Nb (columbium), at 3 gigapascals
functional: r2SCAN
volume: 17.7 Å³ per atom
observed: Nb (Im-3m) at ambient pressure: volume 18.56 Å³/atom (diffraction)

C2 Hf1 Nb1 (space group P4/mmm)
functional: r2SCAN
formation energy: -0.92 eV per atom

B1 strontium monosulfide
functional: PET-MAD-S 1.6 (machine-learned potential)
volume: 27.7 Å³ per atom
observed: volume 27.14 Å³/atom (diffraction)

Cd2 Sb2 Sr1 (space group P-3m1)
functional: PET-OMAD-S (machine-learned potential)
shear modulus (Hill average): 16.15 GPa
Young's modulus (Hill average): 42.82 GPa
elastic constant C11: 77.98 GPa
elastic constant C12: 29.07 GPa
elastic constant C13: 24.94 GPa
elastic constant C33: 59.30 GPa